formula & space group & functional & remark & result & lab value \\
\hline
HgIn2Te4 & I-42m & r²SCAN+rVV10 & - & calculated minimum direct energy gap 0.86 eV & band gap = 0.9 eV (defect stannite, single crystal, 300 K, direct, E perpendicular to c, electroreflectance) \\
PtIn & P6/mmm & GGA-PBEsol & - & phonon-limited electrical resistivity at 300 K in the lowest-resistivity direction 2.80 micro-ohm cm; ratio of the resistivity along the least conductive direction to that along the most conductive 14.15; phonon-limited electrical resistivity at 77 K from the Ziman formula 1.47 micro-ohm cm; temperature coefficient of resistivity (TCR) due to electron-phonon scattering at 300 K 0.35 % per K; electron mean free time in the Drude model at 300 K 21.3 fs; DFT-PBEsol intraband plasma frequency 5.59 eV & - \\
Sr5Sb2O2 & Pbam & r²SCAN+rVV10, averaged at 300 K & - & ⟨mh*⟩ 0.35 m_e & - \\
AcAl2Si2 & P-3m1 & GGA-PBEsol & - & formation energy -0.37 eV/atom & - \\
TlHCO2 & Pnna & HSE & - & calculated VBM–CBM gap 4.41 eV & - \\
ordered AuGa0.5Al1.5 & P-4m2 & r²SCAN & - & D_calc 8.30 g cm⁻³; decomposition energy ΔEd (compound minus competing phases) 5 meV atom⁻¹; cohesive energy per atom 3.82 eV/atom; density of states at the Fermi energy 0.28 per eV per atom & - \\
wurtzite LiBr & P63mc & r²SCAN+rVV10 & - & atomic volume 24.5 Å^3/atom & LiBr (Fm-3m): volume = 20.81 Å³/atom (diffraction) \\
CaNiC & P4/mmm & r²SCAN & the magnetic order is undecided & maximum local moment m_max 0.33 μ_B; μ_0M_s 0.00 T; absolute DOS spin polarization at EF 0.0 %; lowest energy among non-FM spin configurations, referenced to FM -3 meV per magnetic atom & - \\
KBH4 & P63mc & r²SCAN+rVV10 & - & formation energy -0.45 eV/atom & KBH4 (Fm-3m): formation enthalpy = -227.4 kJ/mol (298 K) \\
SrPoO3 & Pnma & r²SCAN & - & CBM effective mass 0.30 m_e & - \\
Hg2Mo2O7 & P-1 & r²SCAN & - & calculated Kane energy at the minimum direct band gap 0.00 eV & - \\
NbO2(ClO2) & C2 & r²SCAN & - & ε_inf 4.09 & - \\
KBiF6 & Fm-3m & r²SCAN & - & net magnetization 0.00 μ_B/atom & - \\
Hf2IrSi & Amm2 & rev-vdW-DF2 & - & calculated VBM–CBM gap 0.00 eV & - \\
ScTi2N3 & P63/mmc & r²SCAN & - & D_calc 4.99 g cm⁻³; decomposition energy ΔEd (compound minus competing phases) 76 meV atom⁻¹; cohesive energy per atom 6.58 eV/atom; density of states at the Fermi energy 0.25 per eV per atom & - \\
Ba4Bi2O & I4mm & HSE & - & calculated VBM–CBM gap 1.07 eV & - \\